Q: What does DFT (r2SCAN) give for HgSe (mercury selenide) [P3_221, #154] (-0.75% [1-100] uniaxial strain)?
A: The theoretical min. direct gap is 1.349 eV.
In experiments on unstrained HgSe (F-43m), the band gap is 0.0 eV (zero-gap material).

Task: estimate the hybrid DFT (HSE06) result for CuBS2 [I-42d] (+4.5% uniaxial strain along [001]).
Answer: theoretical VBM–CBM gap 3.05 eV
As measured, unstrained CuBS2 (I-42d) has a band gap of 3.61 eV (powder, UV-Vis diffuse reflectance).

Task: estimate the M06-SX result for InAlPAs [P-4m2].
Answer: theoretical min. direct gap 1.882 eV

Q: What does DFT (r2SCAN) give for intermetallic BaPt5 [P6/mmm, #191]?
A: The formation energy from the elements is -0.57 eV atom⁻¹.

Task: estimate the hybrid DFT (HSE06) result for Ga3AlSb4 (gallium aluminum antimonide) [P-43m, #215].
Answer: theoretical min. direct gap 1.001 eV

Q: What does DFT (PBEsol) give for intermetallic Ni5Cd [P4/mmm, #123]?
A: The cell volume per atom is 11.7 Å^3/atom.

Task: estimate the HISS+SOC result for In3Ga2AsSb4 [R3m] (-1.5% uniaxial strain along [0001]).
Answer: cell volume per atom 30.3 Å^3/atom

Task: estimate the DFT (r2SCAN) result for BaCa3Te4 (barium calcium telluride) [Cmmm, #65].
Answer: hole conductivity effective mass (directional harmonic mean) 0.370 m0

Task: estimate the r2SCAN+D4 result for Mg2Al2S3Te2 [P-3m1, #164].
Answer: cell volume per atom 23.9 Å^3/atom

Q: What does PET-OMat-S (machine-learned potential) give for intermetallic Ta3MoAu2 [Amm2, #38]?
A: The polycrystalline shear modulus in the Voigt-Reuss-Hill approximation is 58.81 GPa, the Hill-averaged Young's modulus is 160.0 GPa, the highest Gamma-point phonon wavenumber of the calculated cell is 196.2 1/cm, the Voigt-Reuss-Hill Poisson ratio ν_VRH is 0.360, the polycrystalline longitudinal sound velocity is 4.047 km s⁻¹ and the transverse sound velocity vt of the polycrystalline aggregate is 1.892 km s⁻¹.

Q: What does hybrid DFT (HSE06) give for intermetallic Pt7Au [Fm-3m, #225] (remark: doubtful)?
A: The DOS within ~0.2 eV of EF is 0.958 states/eV per atom.

Q: What does PET-OMat-S (machine-learned potential) give for Zr4CSb2P [P-3m1, #164] (remark: without LO-TO splitting)?
A: The highest phonon wavenumber at q = 0 (without LO–TO splitting) is 443 1/cm.

Task: estimate the DFT (r2SCAN) result for BeHg3S2Se2 [Fmm2, #42] ((001) plane strained biaxially by -1%).
Answer: cell volume per atom 23.9 Å^3/atom

Q: What does DFT (r2SCAN) give for Zn2La2CuAgP4 [Cm, #8] (remark: without LO-TO splitting)?
A: The highest phonon wavenumber at q = 0 (without LO–TO splitting) is 324 1/cm.

Task: estimate the HSE12s result for Sn4S6TeSe [Cm, #8] (remark: doubtful: it includes the strain energy of another functional's geometry).
Answer: E_mix (ref. Sn2S3Se and Sn2S3Te, both C2/m) 3.404 meV/atom

Task: estimate the DFT (PBEsol) result for intermetallic Ba2Au3Ga [Pmm2, #25].
Answer: bulk modulus B0 51 GPa

Q: What does hybrid DFT (HSE06) give for MgO (magnesium oxide) [Fm-3m, #225]?
A: The unit cell dimension a is 4.201 Å, the crystal density is 3.610 g/cm³, the average nearest-neighbor distance is 2.101 Å and the average distance from Mg to its 6 nearest neighbors is 2.101 Å.
Experimentally, it has a = 4.212 Å (periclase) and a density of 3581 kg/m³ (periclase, X-ray density).

Task: estimate the PBEsol+U result for Au2ZnSiS2Se2 [C2, #5].
Answer: cell volume per atom 21.4 Å^3/atom

Task: estimate the hybrid DFT (HSE06) result for MgSiAs2 [Cm].
Answer: theoretical VBM–CBM gap 0.72 eV
Measurements on MgSiAs2 (I-42d) find a band gap of 1.83 eV.

Task: estimate the DFT (r2SCAN) result for Ba2RuRhGe2 [P-4m2] (remark: doubtful: it relaxed to a cell whose proportions differ from the given one's by over 8%).
Answer: DOS within ~0.2 eV of EF 0.820 states/eV per atom

Q: What does SevenNet-0 (machine-learned potential) give for fcc Cu (+1.8% shear, axes [001] and [110])?
A: The E(ε) − E(0) is 0.600 meV/atom and the shear stress τ is 0.908 GPa.

Q: What does r2SCAN+D3(BJ) give for 3R-NbS2 (biaxially strained by +1% in the (0001) plane, cell otherwise fixed)?
A: The average nearest-neighbor distance is 2.481 Å, the shortest Nb–neighbor distance in the first coordination shell is 2.479 Å and the longest Nb bond length in the first coordination shell is 2.483 Å.

Q: What does DFT (PBEsol) give for BaRh2Sn [R-3m]?
A: The formation energy from the elements is -0.42 eV atom⁻¹.

Task: estimate the DFT (r2SCAN) result for W3Te4 (tungsten telluride) [P6_3/m, #176] (+1.5% [1-100] uniaxial strain).
Answer: lattice constant c 3.528 Å, crystal density 10.21 g/cm³, average nearest-neighbor distance 2.735 Å, shortest Te–neighbor distance in the first coordination shell 2.728 Å, longest Te bond length in the first coordination shell 3.170 Å and average Poisson strain -0.376 %

Q: What does SCAN+rVV10 give for SiSn [P63mc]?
A: The cell volume per atom is 26.8 Å^3/atom.

Task: estimate the HSE06+D3 result for Mg2Al2S2Se3 [P-3m1].
Answer: theoretical VBM–CBM gap 2.44 eV

Task: estimate the DFT (PBEsol) result for A15 Mo3Sn ((110) plane strained biaxially by -1.6%) (remark: without LO-TO splitting).
Answer: highest phonon wavenumber at q = 0 (without LO–TO splitting) 261 1/cm

Task: estimate the DFT (PBEsol) result for Ga3AlNAs3 [Pmm2, #25].
Answer: formation energy from the elements -0.21 eV atom⁻¹

Q: What does rSCAN give for LiTiRhSi (lithium titanium rhodium silicide) [F-43m, #216]?
A: The cell volume per atom is 13.1 Å^3/atom.

Task: estimate the hybrid DFT (HSE06) result for B11 TiAg [P4/nmm, #129] (+2.4% shear, axes [100] and [001]).
Answer: DOS within ~0.2 eV of EF 0.306 states/eV per atom, average electron speed at the Fermi level 4.261 10⁵ m/s, E(ε) − E(0) 1.850 meV/atom and shear stress τ 1.397 GPa

Q: What does DFT (PBEsol) give for scheelite-type ScVO4 [I4_1/a, #88] (biaxially strained by +2% in the (110) plane, cell otherwise fixed)?
A: The theoretical VBM–CBM gap is 2.33 eV.
In the lab, unstrained ScVO4 (I41/amd) shows an optical gap of 3.49 eV (77 K, lowest band of the luminescence excitation spectrum).

Q: What does WC give for intermetallic Ti4RhPd [P4/mmm, #123]?
A: The cell volume per atom is 15.3 Å^3/atom.